Calculated properties

NaI·2H2O (P-1), electrons by r2SCAN+SOC → thermoelectric power (TEP) at 300 K with doping of 1e+18 per cubic centimetre -374 μV K⁻¹, thermoelectric power (TEP) at 300 K with doping of 1e+19 per cubic centimetre -186 μV K⁻¹, thermoelectric power (TEP) at 300 K with doping of 1e+20 per cubic centimetre -55 μV K⁻¹
α-tungsten monoboride (I4₁/amd, tetragonal) by DFT (r2SCAN) → wavenumber shift per unit pressure of the highest-lying mode 3.4 cm-1/GPa, −d ln ω_max/d ln V 1.88, lowest mode Grüneisen parameter γi, excluding modes below 50 cm-1 1.58, K 361 GPa; vs experiment: bulk modulus = 381 GPa (powder, radial X-ray diffraction in a diamond anvil cell to 36 GPa)
BaSrMgWO6 (F-43m), holes by HSE06+SOC → thermoelectric power (TEP) at 600 K with doping of 1e+18 per cubic centimetre 814 μV K⁻¹, thermoelectric power (TEP) at 600 K with doping of 1e+19 per cubic centimetre 615 μV K⁻¹, thermoelectric power (TEP) at 600 K with doping of 1e+20 per cubic centimetre 417 μV K⁻¹, thermoelectric power (TEP) at 600 K with doping of 1e+21 per cubic centimetre 222 μV K⁻¹
Zn₂MgO₃ (Cc, monoclinic) by DFT (r2SCAN) → ⟨ε_static⟩ 7.4, average polar optical phonon energy ħω_po 75 meV, mean phonon energy 44 meV